Simulation summary

PBEsol+DMFT gives ruthenium (space group Cmcm, no. 63) a theoretical band gap of 0.0 eV. In the lab, Ru (P63/mmc) shows a band gap of 0 eV (a metal, no gap).

HSE06 predicts that Sr$_{4}$S$_{3}$Se (space group Pm$\bar{3}$m, no. 221) has a theoretical band gap of 3.3 eV.

HSE06 gives V$_{2}$W$_{3}$CN$_{4}$ (space group P3m1, no. 156) a theoretical band gap of 0.0 eV.

HSE06 predicts that Li$_{3}$NbS$_{3}$Te (space group R3m, no. 160) (-2% biaxial strain parallel to (0001)) has a theoretical band gap of 3.1 eV.

r²SCAN-L predicts that vanadium monoselenide (space group P6$_{3}$/mmc, no. 194) (ε_[0001] = -2%, uniaxial) (remark: not the ground state) has a theoretical band gap of 0.0 eV.

HISS gives TaWAu8 (space group Cmmm) a theoretical band gap of 0.0 eV.

HSEsol predicts that Ti$_{3}$S$_{5}$O (space group P31m, no. 157) has a theoretical band gap of 1.2 eV.

HSEsol gives scandium disilicide (space group Cmcm, no. 63) a theoretical band gap of 0.0 eV.

LDA gives GaAlNAs (space group P2221) (-1% biaxial strain in the (010) plane) a theoretical band gap of 0.0 eV.

mBEEF gives GeSiC$_{2}$ (space group P$\bar{4}$m2, no. 115) ((001) biaxial strain, ε$_{∥}$ = +3%, ε$_{⊥}$ = 0) a theoretical band gap of 2.1 eV.

RS-DDH gives FeSeS (space group Pmn2$_{1}$, no. 31) (shear strain of +1.5% between the [010] and [001] directions) a theoretical band gap of 1.2 eV.

OFR2 gives TiRuCuSn (space group I-4m2) a theoretical band gap of 0.0 eV.

PBEsol+SOC predicts that Cs2KMoBr6 (space group Fm-3m) has a theoretical band gap of 1.3 eV.

DSH predicts that ScGaAlN3 (space group P3m1) (+0.75% biaxial strain in the (0001) plane) has a theoretical band gap of 2.8 eV.

DD-r²SCANH+SOC gives CsGeF$_{3}$ (space group R3c, no. 161) a theoretical band gap of 7.7 eV.

HSE06 gives CaAgCu (space group P4/nmm) a theoretical band gap of 0.0 eV.

PBEsol gives Pb$_{2}$CdS$_{3}$ (space group Immm, no. 71) (remark: doubtful: it relaxed to a cell whose proportions differ from the given one's by over 8%) a theoretical band gap of 0.4 eV.

SCAN0 predicts that Na$_{2}$InGaS$_{4}$ (space group I$\bar{4}$, no. 82) has a theoretical band gap of 4.3 eV.

AM05 predicts that AuAl (space group P4/nmm, no. 129) has a theoretical band gap of 0.0 eV. As measured, AuAl (phase not stated) has a band gap of 0 eV (metallic, no gap).

vdW-DF2 gives InGaB$_{2}$N$_{4}$ (space group I$\bar{4}$2m, no. 121) (-0.8% biaxial strain parallel to (110)) a theoretical band gap of 1.6 eV.

MVS gives AgAuCdSiS$_{4}$ (space group I$\bar{4}$, no. 82) a theoretical band gap of 1.5 eV.

PBEsol predicts that niobium pentoxide (space group C2/m, no. 12) (ε_[001] = +2%, uniaxial) has a theoretical band gap of 2.6 eV. When unstrained Nb2O5 (U3O8 type) is measured, the band gap is 3.3 eV.

rVV10 gives BiAsSeTe2 (space group P2/m) a theoretical band gap of 0.0 eV.

HSE06 predicts that InAlPAs (space group Cm) has a theoretical band gap of 1.9 eV.